Simulation summary

Formula; Space group; System; Theory; Remark; Result; lab value
Heusler SnCo2Mn; -; uniaxial strain ε = -1.5% along [110]; r²SCAN; -; mean atomic volume 13.1 Å³/atom; unstrained SnCo2Mn (Fm-3m): volume = 13.57 Å³/atom (diffraction)
Sr3BrCl5; Amm2, No. 38; -; DD-RSH-CAM; -; calculated lowest direct band-gap energy E_dir 7.896 eV; -
TiCu5; Cmmm; -; vdW-DF-C09; doubtful: it includes the strain energy of another functional's geometry; ΔHf 0.01 eV atom⁻¹; -
NiLa2Sb; Amm2, No. 38; same cell size and shape as Sc2NiSb; r²SCAN; without LO-TO splitting; top zone-centre optical mode 299 cm⁻¹; -
BiScS3; R3c, No. 161; -; PBEsol; -; "lowest zone-center optical phonon frequency (negative if imaginary) 56.62 cm⁻¹; relative permittivity εr (electronic contribution, averaged over directions) 10.83; mean long-wavelength refractive index 3.291"; -
Ba2CaSe3; P-3m1; -; r²SCAN; -; bulk modulus K 42 GPa; -
In2AuPd; P4/mmm, No. 123; at 5 GPa; HSE06; -; "mean density of states in a window of roughly ±0.2 eV centred on EF 0.214 states/eV per atom; mean carrier speed at the Fermi energy 12.19 10⁵ m/s"; -
VTaGe4; C2/m; -; r²SCAN; -; "shortest Ge–neighbor distance in the first coordination shell 2.669 Å; d_max from Ge to its first coordination shell 3.446 Å"; -
NiRuCoAl; Pmmm, No. 47; -; PBEsol; without LO-TO splitting; top zone-centre optical mode 394 cm⁻¹; -
orthorhombic LaScO3; Pnma; +2.4% uniaxial strain along [010]; r2SCAN+D3(BJ)-ATM; -; calculated lowest direct band-gap energy E_dir 4.506 eV; unstrained LaScO3 (Pnma): band gap = 6.0 eV (onset of optical conductivity)
AuCuRb2C4; Pmmm, No. 47; at 0.5 GPa; Hartree-Fock+SOC; without LO-TO splitting; top zone-centre optical mode 2255 cm⁻¹; -
FePdCu2; P4mm; +2% uniaxial strain along [100]; HSE06; "doubtful: the run may have ended in a false, metastable or unconverged electronic or spin state; without LO-TO splitting"; top zone-centre optical mode 235 cm⁻¹; -
TaPtGe; P21/m; -; HSE06; -; calculated band-gap energy 0.00 eV; -
Ti2VSiC4; P3m1, No. 156; -; HSE06; -; mean atomic volume 11.8 Å³/atom; -
In2GaPSb2; P3m1; -; MACE-MPA-0 (machine-learned potential); -; "shear modulus (VRH average) 21.55 GPa; VRH Young's modulus 56.44 GPa; elastic constant C11 83.89 GPa; elastic constant C12 34.37 GPa; elastic constant C13 28.86 GPa; elastic constant C33 93.13 GPa"; -
Pb2MgS3; Immm, No. 71; -; HSE06; -; calculated lowest direct band-gap energy E_dir 1.878 eV; -
GaIn3P2Sb2; C2, No. 5; biaxial ε∥ = +2%, (100) plane; r²SCAN; -; lowest zone-center optical phonon frequency (negative if imaginary) 55.96 cm⁻¹; -
LaPdPb2Si; I4mm; -; PBEsol; without LO-TO splitting; top zone-centre optical mode 367 cm⁻¹; -
Ni6Zr2HfMg3; Immm, No. 71; -; HISS; -; "mean density of states in a window of roughly ±0.4 eV centred on EF 0.508 states/eV per atom; mixing energy relative to MgZrNi2 and MgHfNi2 in the Fm-3m structure 0.418 meV per atom"; -
VLa2CaO6; R-3, No. 148; -; r²SCAN; without LO-TO splitting; top zone-centre optical mode 692 cm⁻¹; -
LiNbF6; Fm-3m; -; LDA; -; ΔHf -3.42 eV atom⁻¹; -
TlZr2; I4/mmm, No. 139; -; PBEsol; -; elastic constant C44 62.27 GPa; -
PbSnAg6Ba2; Amm2, No. 38; -; r²SCAN; -; mean atomic volume 26.5 Å³/atom; -
In2Al5As4Bi3; R3m; -; PET-MAD-S 1.6 (machine-learned potential); -; lowest zone-center optical phonon frequency (negative if imaginary) 21.87 cm⁻¹; -
Nb3ZrTa8; C2/m, No. 12; -; PBEsol; -; "mean density of states in a window of roughly ±0.4 eV centred on EF 1.380 states/eV per atom; shear modulus (VRH average) 51.66 GPa; VRH Young's modulus 141.8 GPa; ω_max(Γ) of the simulation cell 191.2 cm⁻¹; mixing energy relative to Ta2Nb and Ta2Zr in the I4/mmm structure 16.20 meV per atom; νH 0.373"; -
Pd3Ca2Si; R-3m, No. 166; biaxial ε∥ = +2%, (11-20) plane; HISS; without LO-TO splitting; top zone-centre optical mode 239 cm⁻¹; -
AuCa2As; R3m, No. 160; -; evGW0@r2SCAN; -; calculated band-gap energy 0.68 eV; -
ZrS3; P21/m; +3% uniaxial strain along [010], other dimensions held; HSE06+D3(BJ); -; "calculated lowest direct band-gap energy E_dir 2.175 eV; strain energy per atom 8.851 meV per atom; uniaxial stress (tension positive) 4.603 GPa"; unstrained ZrS3 (ZrSe3 type, P21/m): smallest direct gap = 2.57 eV (single crystal, E perpendicular to b, optical absorption)
AlB2P2Sb; P3m1, No. 156; -; r²SCAN; -; "mass density 3.824 g/cm³; mean nearest-neighbor separation 2.130 Å; a-axis lattice constant 3.604 Å; c-axis length 8.971 Å; mean distance d_avg of the 4 nearest atoms from the Al site 2.307 Å"; -
AgZn5Au2La4; Fmm2, No. 42; -; PBEsol; -; mean atomic volume 22.2 Å³/atom; -
PbSi3Ge4; Pm, No. 6; -; HSE06; -; mean atomic volume 23.6 Å³/atom; -
SbTaO4; I41/a, No. 88; -; HSE06; -; "calculated lowest direct band-gap energy E_dir 3.745 eV; harmonic mean of the directional hole effective masses 0.999 m0"; SbTaO4 (Pna21): band gap = 3.7 eV (powder, diffuse reflectance)